DFT results

Na2CoF4 (Pbam)
functional: DFT-r2SCAN
remark: the magnetic order is undecided
largest atomic moment: 2.59 μB
magnetisation: 0.00 T
lead of parallel spins over the best other order: 0.0 meV per magnetic atom

Zn5Be4Fe3Si6O24 (P1)
functional: r2SCAN+U
remark: the magnetic order is undecided
largest atomic moment: 3.37 μB
magnetisation: 0.10 T
lead of parallel spins over the best other order: -1 meV per magnetic atom

TcTe2 (C2/m)
functional: vdW-DF-cx
largest atomic moment: 0.53 μB
magnetisation: 0.00 T
size of the spin polarisation at Fermi level: 0.00 %
lead of parallel spins over the best other order: -12 meV per magnetic atom

Co9S8 (Fm-3m)
functional: DFT-r2SCAN
remark: the magnetic order is undecided
largest atomic moment: 0.29 μB
magnetisation: 0.00 T
size of the spin polarisation at Fermi level: 0.00 %
lead of parallel spins over the best other order: -0.4 meV per magnetic atom

CrFe2B12 (Pnnm)
functional: DFT-r2SCAN
largest atomic moment: 0.84 μB
magnetisation: 0.00 T
size of the spin polarisation at Fermi level: 0.00 %
lead of parallel spins over the best other order: -13 meV per magnetic atom

FeCrO3 (R32)
functional: r2SCAN+U
largest atomic moment: 3.92 μB
magnetisation: 0.00 T
lead of parallel spins over the best other order: -125 meV per magnetic atom

Pb4Bi3Fe2Cr3O16 (Cm)
functional: r2SCAN+U
largest atomic moment: 3.75 μB
magnetisation: 0.00 T
lead of parallel spins over the best other order: -38 meV per magnetic atom

MnZnAl2Sb2Te2 (R3m)
functional: r2SCAN+rVV10
largest atomic moment: 4.31 μB
magnetisation: 0.00 T
lead of parallel spins over the best other order: -62 meV per magnetic atom

Ca3N (R-3c)
functional: DFT-r2SCAN
remark: the magnetic order is undecided
largest atomic moment: 0.07 μB
magnetisation: 0.08 T
size of the spin polarisation at Fermi level: 14 %

Nb2VMoSe6 (P63/mcm)
functional: DFT-r2SCAN
largest atomic moment: 2.41 μB
magnetisation: 0.17 T
lead of parallel spins over the best other order: 2.9 meV per magnetic atom

LaCu2O4 (Cmmm)
functional: DFT-r2SCAN
remark: the magnetic order is undecided
largest atomic moment: 0.43 μB
magnetisation: 0.00 T
size of the spin polarisation at Fermi level: 0.00 %
lead of parallel spins over the best other order: -1 meV per magnetic atom

PaTe5 (Cmcm)
functional: r2SCAN+rVV10
remark: the magnetic order is undecided
largest atomic moment: 0.78 μB
magnetisation: 0.00 T
size of the spin polarisation at Fermi level: 0.00 %

KUS3 (Cmcm)
functional: DFT-r2SCAN
largest atomic moment: 1.21 μB
magnetisation: 0.00 T
lead of parallel spins over the best other order: -11 meV per magnetic atom

V2PdAg2N (P-3m1)
functional: DFT-r2SCAN
largest atomic moment: 0.48 μB
magnetisation: 0.00 T
size of the spin polarisation at Fermi level: 0.00 %
lead of parallel spins over the best other order: -4.4 meV per magnetic atom

Y3CP (C2/m)
functional: DFT-r2SCAN
remark: the magnetic order is undecided
largest atomic moment: 0.03 μB
magnetisation: 0.04 T
size of the spin polarisation at Fermi level: 24 %

BaMn2As2 (I4/mmm)
functional: DFT-r2SCAN
largest atomic moment: 3.94 μB
magnetisation: 0.00 T
lead of parallel spins over the best other order: -441 meV per magnetic atom
measured: ordered moment 3.9 μB (ThCr2Si2 type, for Mn)

Rb2MgMnF6 (Fm-3m)
functional: r2SCAN+U
remark: the magnetic order is undecided
largest atomic moment: 4.29 μB
magnetisation: 0.00 T
lead of parallel spins over the best other order: 0.0 meV per magnetic atom

Ca2Fe2N3 (C2/m)
functional: DFT-r2SCAN
largest atomic moment: 2.84 μB
magnetisation: 0.00 T
lead of parallel spins over the best other order: -519 meV per magnetic atom

Co2Ni (Pnma)
functional: DFT-r2SCAN
largest atomic moment: 1.96 μB
size of the spin polarisation at Fermi level: 60 %
lead of parallel spins over the best other order: 140 meV per magnetic atom

NiAs-type MnSe (P63/mmc)
functional: DFT-r2SCAN
largest atomic moment: 4.33 μB
magnetisation: 0.00 T
lead of parallel spins over the best other order: -179 meV per magnetic atom

Li5Ti8O16 (R-3m)
functional: DFT-r2SCAN
remark: the magnetic order is undecided
largest atomic moment: 0.22 μB
magnetisation: 0.09 T
size of the spin polarisation at Fermi level: 12 %
lead of parallel spins over the best other order: 0.0 meV per magnetic atom

GdBiFe2O6 (Pmn21)
functional: DFT-HSE06
remark: the magnetic order is undecided
largest atomic moment: 6.87 μB
magnetisation: 0.00 T
lead of parallel spins over the best other order: -127 meV per magnetic atom

HfMo2O5 (Cmcm)
functional: r2SCAN+U
largest atomic moment: 1.71 μB
magnetisation: 0.00 T
lead of parallel spins over the best other order: -23 meV per magnetic atom

CoRuPS (Pmn21)
functional: DFT-r2SCAN
largest atomic moment: 1.31 μB
magnetisation: 0.00 T
size of the spin polarisation at Fermi level: 0.00 %
lead of parallel spins over the best other order: -107 meV per magnetic atom

FeVO3 (R-3)
functional: r2SCAN+U
largest atomic moment: 3.87 μB
magnetisation: 0.69 T
lead of parallel spins over the best other order: -182 meV per magnetic atom
measured: FeVO3 (phase not stated): saturation moment per atom 0.03 μB (4.2 K, at 11 kG, weak net moment, vibrating coil magnetometer)

BaBO3 (Pnma)
functional: DFT-r2SCAN
remark: the magnetic order is undecided
largest atomic moment: 0.43 μB
magnetisation: 0.00 T
lead of parallel spins over the best other order: 0.0 meV per magnetic atom

BaMo3N6 (P-62m)
functional: DFT-r2SCAN
remark: the magnetic order is undecided
largest atomic moment: 0.18 μB
magnetisation: 0.00 T
size of the spin polarisation at Fermi level: 0.00 %
lead of parallel spins over the best other order: -4 meV per magnetic atom

CuMn2Te3 (Imm2)
functional: DFT-r2SCAN
largest atomic moment: 4.31 μB
magnetisation: 0.60 T
size of the spin polarisation at Fermi level: 100 %
lead of parallel spins over the best other order: 34 meV per magnetic atom

K2Ag2US4 (C2/m)
functional: DFT-r2SCAN
remark: the magnetic order is undecided
largest atomic moment: 1.96 μB
magnetisation: 0.11 T

LiPdCrO4 (Imma)
functional: r2SCAN+U
largest atomic moment: 2.39 μB
magnetisation: 0.00 T
lead of parallel spins over the best other order: -22 meV per magnetic atom

TiNb2Ge (P42/mmc)
functional: DFT-r2SCAN
largest atomic moment: 0.35 μB
magnetisation: 0.13 T
size of the spin polarisation at Fermi level: 6 %
lead of parallel spins over the best other order: 5 meV per magnetic atom

V3Co20B6 (Fm-3m)
functional: DFT-r2SCAN
largest atomic moment: 1.48 μB
magnetisation: 0.90 T
size of the spin polarisation at Fermi level: 50 %